Calculated properties

- fluorite-type LaH2, initial structure: fluorite: PET-OMat-S (machine-learned potential) atomic volume 15 Å³ per atom; vs observed: volume = 15.17 Å³/atom (diffraction)